DFT results

formula & symmetry & system & method & result & observed \\
\hline
ScAl$_2$Sn & I4/mmm & - & DFT (r2SCAN) & DOS at E$_F$ 0.31 per eV per atom & - \\
MgRh$_3$O$_6$ & P2/m & - & DFT (r2SCAN) & shortest Rh–O distance 1.86 angstrom; shortest Mg–O distance 2.13 angstrom & - \\
LaMo$_2$Ge$_2$C & P4/mmm & - & DFT (r2SCAN) & imaginary part of the interband dielectric function at 0.5 eV 26; imaginary part of the interband dielectric function at 0.75 eV 27; imaginary part of the interband dielectric function at 1 eV 26; imaginary part of the interband dielectric function at 1.25 eV 23; imaginary part of the interband dielectric function at 1.5 eV 24; imaginary part of the interband dielectric function at 2 eV 21 & - \\
C$_2$H$_6$OSe & P-1 & - & hybrid DFT (HSE06) & computed smallest direct band-gap energy E$_g$,dir 5.22 eV; computed E$_g$^SOC 5.15 eV & - \\
CaGeTe$_2$ & P4/mmm & - & r2SCAN+rVV10 & ΔE(VB1–VB2) 0.76 eV & - \\
TiPd$_6$Hg & P4/mmm & - & DFT (r2SCAN) & plasma frequency 4.22 eV; Fermi-surface rms average of v$_F$ 3.85 ×10⁵ m/s; product of resistivity and mean free path 12.6 ×10⁻¹⁶ Ω m²; ħω_p,min 2.97 eV; largest principal plasma frequency 4.72 eV; ρλ product along the best axis 10.6 ×10⁻¹⁶ Ω m² & - \\
Ba$_3$In$_2$PuO$_9$ & P-3m1 & - & DFT (r2SCAN) & distance to the convex hull 0.0 meV per atom; cohesive energy 5.30 eV per atom; density 7.45 g/cm3; DFT+SOC formation energy -2.684 eV per atom & - \\
Mg$_2$Ru$_{12}$P$_7$ & P-6 & - & DFT (r2SCAN) & mean Bader effective charge Q$_B$ of Mg 1.61 e; mean Bader effective charge Q$_B$ of Ru -0.11 e; mean Bader effective charge Q$_B$ of P -0.27 e & - \\
Ge(NH$_3$)$_2$F$_4$ & P2$_1$/c & - & r2SCAN+rVV10 & average electron effective mass 0.55 mₑ & - \\
CaCu$_4$Ge & F-43m & - & DFT (r2SCAN) & EFG tensor eigenvalue V$_{zz}$ for Ca 0.00 ×10²¹ V/m²; EFG tensor eigenvalue V$_{zz}$ for Cu -6.07 ×10²¹ V/m²; quadrupole asymmetry parameter for copper 0.00; absolute value of the nuclear quadrupole coupling constant of copper 32.3 MHz; Cu NQR frequency ν$_{NQR}$ (highest line) 16.1 MHz; EFG tensor eigenvalue V$_{zz}$ for Ge 0.00 ×10²¹ V/m² & - \\
delafossite copper indium oxide & R-3m & - & DFT (r2SCAN) & O 2p PDOS per atom integrated over occupied states 5.0; oxygen 2p band centre (filled states only, valence band top at zero) -4.38 eV & - \\
GdAuS2 & R-3m & - & r2SCAN+rVV10 & energy separation to the next valence band of the same spin 0.00 eV & - \\
Mg2CuGa3 & Pmm2 & - & DFT (r2SCAN) & elastic tensor component C$_{11}$ 62.0 GPa; elastic tensor component C$_{12}$ 52.5 GPa; elastic tensor component C$_{13}$ 38.4 GPa; elastic tensor component C$_{22}$ 131 GPa; elastic tensor component C$_{23}$ 61.8 GPa; elastic tensor component C$_{33}$ 143 GPa & - \\
CsRbCuAs & Ama2 & - & r2SCAN+rVV10 & As 4s PDOS per atom integrated over occupied states 1.7; arsenic 4s band centre (filled states only, valence band top at zero) -9.82 eV; As 4p PDOS per atom integrated over occupied states 4.6; arsenic 4p band centre (filled states only, valence band top at zero) -1.57 eV & - \\
K$_2$TiSi$_3$O$_9$ & R3 & - & DFT (r2SCAN) & elastic tensor component C$_{15}$ -4.3 GPa & - \\
LaNiPdSnSb & P4/nmm & - & DFT (r2SCAN) & orbital-resolved DOS at E$_F$ for La 5d (eV⁻¹ per La atom) 0.45; orbital-resolved DOS at E$_F$ for La 4f (eV⁻¹ per La atom) 0.096; orbital-resolved DOS at E$_F$ for Ni 3d (eV⁻¹ per Ni atom) 0.40; orbital-resolved DOS at E$_F$ for Pd 4d (eV⁻¹ per Pd atom) 0.25; orbital-resolved DOS at E$_F$ for Sn 5s (eV⁻¹ per Sn atom) 0.053; orbital-resolved DOS at E$_F$ for Sn 5p (eV⁻¹ per Sn atom) 0.23 & - \\
VIr & Cmmm & 193Ir Mössbauer spectrum & DFT (r2SCAN) & mean IS (vs. metallic Ir) 1.29 mm/s & - \\
Eu$_6$ReO$_{12}$ & R-3 & - & DFT (r2SCAN) & magnitude of the Eu spin magnetic moment with spin-orbit coupling 6.02 Bohr magnetons; net spin moment with SOC 36.86 μB per formula unit & - \\
magnesium manganite & Imma & - & r2SCAN+U & shear elastic modulus 63.8 GPa; modulus of elasticity 169 GPa; negative ratio of transverse to axial strain 0.33; density 4.42 g/cm3; bulk modulus 162 GPa; universal anisotropy index A^U 0.70 & MgMn2O4 (tetragonal spinel, I41/amd): bulk modulus = 155.1 GPa (high-pressure synchrotron powder XRD) \\
RuIr$_2$Ga$_4$ & I4/mmm & - & DFT (r2SCAN) & mean Bader effective charge Q$_B$ of Ru -0.62 e; mean Bader effective charge Q$_B$ of Ir -1.06 e; mean Bader effective charge Q$_B$ of Ga 0.69 e & - \\
Y2FeIr4B4 & Fmmm & - & DFT (r2SCAN) & volume 13 Å3/atom & - \\
TlSO₃Cl & R-3m & - & r2SCAN shifted to the HSE06 gap & direct absorption onset at α = 1 μm⁻¹ 5.09 eV; computed blueshift of the absorption onset from the bandgap 0.09 eV; direct absorption onset at α = 10 μm⁻¹ 5.75 eV; α$_{dir}$(589 nm) 0.00 per μm; ideal solar cell efficiency for a 0.5 μm thick absorber with direct absorption only 0.0 % & - \\
Mg$_4$Ni$_3$Cu & P4/mmm & - & DFT (r2SCAN) & EFG tensor eigenvalue V$_{zz}$ for Mg -0.21 ×10²¹ V/m²; quadrupole asymmetry parameter for magnesium 0.82; absolute value of the nuclear quadrupole coupling constant of magnesium 0.995 MHz; Mg NQR frequency ν$_{NQR}$ (highest line) 0.271 MHz; EFG tensor eigenvalue V$_{zz}$ for Cu 0.29 ×10²¹ V/m²; quadrupole asymmetry parameter for copper 0.00 & - \\
Ni2Ga & P-3m1 & - & DFT (r2SCAN) & Ni 3d PDOS per atom integrated over occupied states 8.9; mean energy of the filled nickel 3d states measured from the Fermi level -1.88 eV; Ga 4s PDOS per atom integrated over occupied states 1.2; mean energy of the filled gallium 4s states measured from the Fermi level -7.57 eV; Ga 4p PDOS per atom integrated over occupied states 2.5; mean energy of the filled gallium 4p states measured from the Fermi level -4.25 eV & - \\
CrH$_{16}$C$_8$O$_2$Br$_2$ & P-1 & - & r2SCAN+rVV10 & energy separation to the next valence band of the same spin 0.83 eV & - \\
Cs$_6$Cl$_5$ & C2/m & - & r2SCAN+rVV10 & interstitial electron count per f.u. 0.39 & - \\
Cu$_2$MnTe$_3$ & P2$_1$/m & - & r2SCAN+rVV10 & mean Bader effective charge Q$_B$ of Cu 0.11 e; mean Bader effective charge Q$_B$ of Mn 0.88 e; mean Bader effective charge Q$_B$ of Te -0.37 e & - \\
Rb2NbI4Cl2 & C2/m & - & r2SCAN+rVV10 & distance to the convex hull 9 meV per atom; cohesive energy 3.27 eV per atom; density 4.33 g/cm3; DFT+SOC formation energy -1.386 eV per atom & - \\
LiCoGaF6 & P42nm & - & r2SCAN+U & Weiss constant θ -1.3 K & - \\
Rb$_2$Tl$_3$OsO$_6$ & C2/m & - & DFT (r2SCAN) & magnitude of the Os spin magnetic moment with spin-orbit coupling 0.42 Bohr magnetons; net spin moment with SOC 0.93 μB per formula unit & - \\
Ba$_2$MnCl$_6$ & P2$_1$/c & - & r2SCAN+U+rVV10 & absolute value of the nuclear quadrupole coupling constant of manganese 18.2 MHz; Mn NQR frequency ν$_{NQR}$ (highest line) 4.99 MHz & - \\
Er$_2$ReC$_2$ & Pnma & - & DFT (r2SCAN) & K$_0$ 137 GPa & - \\